Simulation summary

| formula | space group | system | functional | remark | result | experimental value |
|---|---|---|---|---|---|---|
| PbSnO₂ | P2₁/m | 2D form, 1-layer-thick film | HSE06@PBE | - | conduction band minimum below the vacuum level 1.93 eV | - |
| La2FeCoSi2 | P-4m2 | - | PBEsol | - | unit-cell edge length a 3.989 Å; length of lattice vector c 7.188 Å; crystal density 6.515 g cm⁻³; ⟨dNN⟩ 2.538 Å; average distance from Fe to its 4 nearest neighbors 2.301 Å | - |
| ZrN | Cmcm | C_{N}, 12.5% C-doped, under -1.5% (112̄0) epitaxial strain | PBEsol | - | unit-cell edge length a 3.212 Å; lattice parameter b 5.400 Å; length of lattice vector c 5.360 Å; mean dopant–neighbour distance over the 6 closest atoms 2.265 Å; per-atom volume change ΔV/V0 0.578 % | - |
| Ga₂NP(112̄0) surface | P3m1 | 3.5 Å thick film | r2SCAN | - | conduction band minimum below the vacuum level 3.10 eV | - |
| MoP4 | C2/c | - | PBEsol | - | unit-cell edge length a 5.292 Å; lattice parameter b 11.11 Å; length of lattice vector c 5.775 Å; crystal density 4.591 g cm⁻³; ⟨dNN⟩ 2.239 Å; conventional-cell β 110.5 deg | a = 5.313, b = 11.139, c = 5.82 Å (on the paper's own axes) |
| InBP₂ | P3m1 | Si_{In}, 11.1% Si doping | PBE | doubtful | N(E) within ~0.4 eV of EF 0.154 states/eV per atom | - |
| Fe₄Ni₃ | C2/m | - | MACE-MPA-0 (machine-learned potential) | - | B0 186 GPa | - |
| SnGeS₂Se₂ | Pm | 2D form, N = 3 layers | PBE+D3(BJ) | doubtful | ionization energy 5.46 eV | - |
| Ni₂InSb(100) surface | Pmn2₁ | 5.8 Å thick film | PBEsol | - | surface energy per unit area 1.29 J/m2 | - |
| HfSnS4 | P-3m1 | Bi substituting for Sn, 1 in 4 | PBE+D3(BJ) | - | calculated maximum gap around the Fermi energy 0.328 eV; calculated E_LUMO − E_HOMO 0.000 eV | - |
| CoAl | - | (100) slab, thickness ≈ 8 Å, indices referred to the ordered cell | LDA | - | N(E) within ~0.2 eV of EF 1.097 states/eV per atom; spin polarization P close to the Fermi level -32.56 %; maximum local spin moment 0.863 μB | - |
| In | I4/mmm | (001) surface, 6.9 Å film | PET-MAD-S 1.6 (machine-learned potential) | - | surface energy per unit area 0.40 J/m2 | In (I4/mmm): mean surface energy = 0.674 J/m² (high temperature, near melting point) |
| Ru₂GaP | P2₁ | - | PBE | - | V/N 14.0 Å³/atom | - |
| tetragonal BaZn₂As₂(101) surface | - | 11.7 Å thick film | PBEsol | - | ⟨dNN⟩ 2.660 Å; separation of the film's two opposite outermost atomic planes 10.66 Å; minimum atomic pair distance r_min 2.407 Å | - |
| Sn₄S₇Se | P1 | neutral Se_{Sn} (site 4 of 4), periodic cell with 24 atoms | rev-vdW-DF2 | - | calculated maximum gap around the Fermi energy 0.744 eV; calculated E_LUMO − E_HOMO 0.744 eV | - |
| Zn3SSe2 | P63mc | (10-10) surface, 3.4 Å film | RPBE+U | - | conduction band minimum below the vacuum level 3.20 eV | - |
| In₂PN | P4̄m2 | - | r2SCAN | - | modulus of rigidity (Hill average) 39.06 GPa; aggregate Young's modulus Y (VRH) 102.9 GPa; excess enthalpy over a mechanical mixture of F4̄3m InP and F4̄3m InN 158.2 meV per atom; ν_VRH 0.318; polycrystalline P-wave velocity 5.091 km s⁻¹; shear sound speed (polycrystalline) 2.633 km s⁻¹ | - |
| InGaSSe | - | Cd_{In} in a sheet, substituted fraction x = 1/9 | BLYP+D3 | doubtful | work function 5.56 eV | - |
| CoNiCu | P3m1 | neutral Co_{Ni}, 27-site supercell, all Δμ = 0 relative to the elemental phases | MACE-MPA-0 (machine-learned potential) | - | E_form 0.00 eV | - |
| Al₅PAs₃Sb | R3m | neutral Sb_{P}, periodic cell with 40 atoms | LDA | - | average outward breathing displacement of the defect's nearest neighbours 0.179 Å; largest displacement magnitude among host-lattice atoms 0.223 Å | - |
| YLuCl₆ | - | 2D form | r2SCAN | - | ionization energy 8.69 eV | - |
| Ti₂Co₃Al₃(112̄0) surface | R3m | 4.1 Å thick film | PBEsol | - | surface energy per unit area 1.67 J/m2 | - |
| GaInPSb(112̄0) surface | R3m | 8.5 Å thick film | MACE-MPA-0 (machine-learned potential) | - | surface energy per unit area 0.46 J/m2 | - |
| In2AlP2Sb | I-4m2 | - | BLYP | - | calculated maximum gap around the Fermi energy 0.368 eV; calculated E_LUMO − E_HOMO 0.368 eV | - |